Computed values

rhombohedral K4Cr5O10 (space group R-3m); r2SCAN; density ρ 4.27 g/cm³; decomposition energy (negative if stable) 85 meV per atom; cohesive energy of the solid 4.71 eV atom⁻¹; DOS at the Fermi level 0.24 per eV per atom
tetragonal ScVGe (space group I4/mmm); r2SCAN; bulk modulus B 119 GPa
rhombohedral antimony telluride (space group R-3m); r²SCAN+rVV10; bulk modulus B 31 GPa; vs observed: bulk modulus = 36.1 GPa (alpha, rhombohedral, powder, equation of state from earlier experiments)
NpMn2Si2 (space group Immm); r2SCAN; average volume per atom 16.7 Å^3/atom
triclinic LiGa2BrCl6 (space group P1); r²SCAN+rVV10; average volume per atom 26.2 Å^3/atom
rhombohedral thallium(I) oxide (space group R-3m); PBEsol; density ρ 10.46 g/cm³; vs observed: density = 10.36 g/cm³ (rhombohedral)
cubic CrAl (space group Pm-3m); r2SCAN; magnetization M 0.00 μB per atom
Cs2Cu2TiSe4 (space group P42/mcm); r²SCAN+rVV10; computed minimum direct energy gap 1.83 eV